First-principles data

With hybrid DFT (HSE06), we obtain for ThTeSe2 (space group P21/m) a computed least direct gap of 1.40 eV. Calculations on tetragonal Mg5Ir2Pt (space group I4_1/amd, #141) with DFT (r2SCAN) yield a density of 9.17 g/cm³, an energy above competing phases of 28 meV/atom, a cohesive energy of 4.04 eV/atom and a states at Fermi level of 0.25 per eV per atom. With hybrid DFT (HSE06), we obtain for Fr2TlAlF6 (space group Fm-3m) a computed least direct gap of 6.90 eV. Calculations on cubic Sc3AuO (space group Pm-3m, #221) with DFT (PBE) yield a computed band gap of 0.0 eV. With DFT (r2SCAN), we obtain for tetragonal Tl2CdGeSe4 (space group I-42m, #121) an electronic permittivity by r2SCAN of 8.42. With DFT (PBE), we obtain for Heusler Ni2ZrGa (space group Fm-3m, #225) a volume of 14 Å³/atom. Measurements on Ni2ZrGa (Fm-3m) find a volume of 14.21 Å³/atom (diffraction). With DFT (r2SCAN), we obtain for V2IrN (space group P63/mmc) a volume of 11 Å³/atom. With r²SCAN+rVV10, we obtain for triclinic Ni2FeCl7 (space group P-1, #2) a magnetic moment of 0.1 μB/atom. With r²SCAN+U, we obtain for Ba2PdUO6 (space group Fm-3m) a computed band gap of 1.2 eV. Calculations on tetragonal ordered LiMg0.5Cd0.5As (space group P-4m2, #115) with r²SCANh yield a volume of 20 Å³/atom. Calculations on triclinic MnFeF6 (space group P-1, #2) with r²SCAN+U yield a computed band gap of 1.5 eV. Calculations on rhombohedral PdSnI6 (space group R3, #146) with r²SCAN+rVV10 yield a magnetic moment of 0.0 μB/atom. With DFT (r2SCAN), we obtain for Li3B2O4F (space group C2/c) a volume of 9 Å³/atom. With PBE+U, we obtain for beta-LiFePO4 a magnetic moment of 0.0 μB/atom. As measured, LiFePO4 (orthorhombic olivine, Pnma) has a saturation moment per atom of 0.6286 μB (single crystal, in a saturating field, 5 K, pulsed-field magnetization). Calculations on LiCo2FeS4 (space group C2) with r²SCANh yield a formation energy of -0.9 eV/atom. Calculations on Hf(TeO3)F2 (space group P-1) with r²SCAN+rVV10 yield a formation energy of -2.8 eV/atom. Calculations on Ga3PSe3 (space group Cmc21) with DFT (r2SCAN) yield a volume of 24 Å³/atom. Calculations on trigonal TlInP2S6 (space group P-31c, #163) with r²SCAN+rVV10 yield a density of 3.95 g/cm³, an energy above competing phases of 43 meV/atom and a cohesive energy of 3.50 eV/atom. Calculations on CuMn3Ge4O12 (space group Immm) with DFT (r2SCAN) yield a volume of 10 Å³/atom. With DFT (r2SCAN), we obtain for NiPdSi (space group Pnma) (no spin) a density of 8.59 g/cm³, a cohesive energy of 5.10 eV/atom and a states at Fermi level of 0.19 per eV per atom. With r²SCAN+rVV10, we obtain for rock-salt LaP (space group Fm-3m, #225) a formation energy of -1.8 eV/atom. Experiment gives it a formation enthalpy of -72.2 kcal/mol (NaCl type). With DFT (r2SCAN), we obtain for orthorhombic MgNi8 (space group Cmmm, #65) a density of 8.25 g/cm³, an energy above competing phases of 49 meV/atom, a cohesive energy of 4.33 eV/atom and a states at Fermi level of 0.91 per eV per atom. With r²SCAN+rVV10, we obtain for monoclinic Ba(N3)2 (space group P2_1/m, #11) a magnetic moment of 0.0 μB/atom. Calculations on tetragonal La2NiO4 (space group I4/mmm, #139) with r²SCAN linear response, Monte Carlo yield a Néel temperature by linear response of 264 K. Experiment gives La2NiO4 (phase not stated) a Néel temperature of 325 K. With DFT (r2SCAN), we obtain for cubic K2NaGdF6 (space group Fm-3m, #225) a magnetic moment of 0.7 μB/atom. Calculations on CaNpNi8B2 (space group P6/mmm) with DFT (r2SCAN) yield a largest atomic moment of 3.32 μB, a magnetisation of 0.02 T and a lead of parallel spins over the best other order of -10 meV per magnetic atom. With hybrid DFT (HSE06), we obtain for orthorhombic BaLu2ThO6 (space group Pmn2_1, #31) a computed least direct gap of 5.90 eV, a density of 8.95 g/cm³ and an energy above competing phases of 46 meV/atom. With DFT (r2SCAN), we obtain for Mn2Co4GaP (space group R-3m) a largest atomic moment of 3.10 μB, a magnetisation of 1.32 T, a size of the spin polarisation at Fermi level of 93 % and a lead of parallel spins over the best other order of 156 meV per magnetic atom. Calculations on orthorhombic CuMnS2 (space group Pna2_1, #33) with DFT (PBE) yield a density of 4.00 g/cm³, an energy above competing phases of 76 meV/atom, a cohesive energy of 3.81 eV/atom and a states at Fermi level of 0.42 per eV per atom. With r²SCANh, we obtain for cubic CaAl2O4 (space group Fd-3m, #227) a magnetic moment of 0.0 μB/atom. Calculations on tetragonal HfTi2Mo2 (space group I4/mmm, #139) with DFT (PBE) yield a volume of 17 Å³/atom. With r²SCANh, we obtain for scheelite-type HfGeO4 a magnetic moment of 0.0 μB/atom.